First-principles data

r2SCAN predicts that rhombohedral Ag4As2Ca (R-3m, No. 166) has a mass density of 7.415 g/cc, a mean nearest-neighbour distance of 2.745 Å, a length of lattice vector a of 4.543 Å, a unit cell dimension c of 23.35 Å and a ⟨d_NN⟩ (As site, 10-fold coordination) of 2.947 Å.
MS2 gives Ca2TeH2 (I4/mmm) a calculated band gap of 1.46 eV.
PBEsol predicts that rhombohedral Sc2SiTe (R-3m, No. 166) (+2% biaxial strain in (10-10), no Poisson relaxation) has a lowest optical phonon frequency at Γ (imaginary shown as negative) of 128.4 1/cm.
HSE06 gives monoclinic ordered Mg0.25Cd0.5Zn0.25Te (Cm, No. 8) a formation energy per atom of -0.70 eV per atom.
LAK predicts that rutile SnO2 (P42/mnm) (+0.8% uniaxial strain along [110]) has a cell volume per atom of 12.3 A^3/atom. When unstrained SnO2 (P42/mnm) is measured, the volume is 11.91 Å³/atom (diffraction).
PBEsol gives TiBiTe2 (P-6m2) a magnetic moment per atom of 0.04 Bohr magnetons per atom.
PBEsol predicts that AlB2-type ScZn2 has a cell volume per atom of 16.7 A^3/atom.
optB88-vdW predicts that trigonal Nb2Te6Zr (P-31m, No. 162) has a calculated band gap of 0.00 eV.
RS-DDH gives Cs2Mg2SbBi (P4mm) a calculated band gap of 1.29 eV.
r2SCAN gives tetragonal AgCoP (P4/nmm, No. 129) a mass density of 7.842 g/cc, a mean nearest-neighbour distance of 2.322 Å, a length of lattice vector a of 3.772 Å, a unit cell dimension c of 5.886 Å and a mean first-shell distance at the Ag site of 2.525 Å.
PET-OMAD-S (machine-learned potential) gives tetragonal CdPb2SnTe4 (P4mm, No. 99) (under biaxial strain of -1.6% in the (110) plane) a lowest optical phonon frequency at Γ (imaginary shown as negative) of -25.36 1/cm.
PBEsol gives rhombohedral Ba2BiI (R-3m, No. 166) a θ_D from elastic constants of 136.3 K.
optPBE-vdW gives infinite-layer CuO2Sr a formation energy per atom of -1.95 eV per atom.
PBEsol predicts that SrNi2Si2 (I4/mmm) has a compression modulus of 90 GPa.
r2SCAN predicts that tetragonal AgCuIn2Se4 (I-4, No. 82) (at 4 GPa) has a lowest optical phonon frequency at Γ (imaginary shown as negative) of 27.14 1/cm.
r2SCAN predicts that orthorhombic IrO4Pd (Cmmm, No. 65) (under biaxial strain of +1.5% in the (001) plane) has a d_max from Pd to its first coordination shell of 2.044 Å and a strain perpendicular to the (001) plane of -1.093 %.
MACE-MPA-0 (machine-learned potential) gives MgY2SiN4 (I-42m) a cell volume per atom of 14.5 A^3/atom.
GW (G₀W₀@PBEsol) gives α-strontium metasilicate (C2/c, No. 15) (+3.6% biaxial strain in (001), no Poisson relaxation) a calculated band gap of 6.75 eV.
AM05 gives trigonal CsNbO6Te (P312, No. 149) a calculated smallest valence-to-conduction band gap at the same k-point of 1.984 eV.
r2SCAN predicts that tetragonal AgAuC2Ir2Lu4 (I4/mmm, No. 139) (strained +1.12% in shear between [100] and [001]) has a density of electronic states g(E) within roughly 0.2 eV on either side of the Fermi level of 0.244 states/eV per atom, an elastic strain energy of 0.335 meV per atom and a shear stress component of 0.528 GPa.
HSE06 gives orthorhombic Cd3S2Se (Cmc2_1, No. 36) a calculated band gap of 1.98 eV.
r2SCAN predicts that orthorhombic AcBr2I (Cmcm, No. 63) has a static dielectric constant of 10.1.
r2SCAN gives monoclinic CaN2O8Sn (C2/m, No. 12) a cell volume per atom of 11.1 A^3/atom.
PET-OMat-S (machine-learned potential) gives tetragonal silicon(IV) oxide (SiO2) (I4/m, No. 87) a cell volume per atom of 9.7 A^3/atom. Experimentally, SiO2 (P3121) has a volume of 12.62 Å³/atom (diffraction).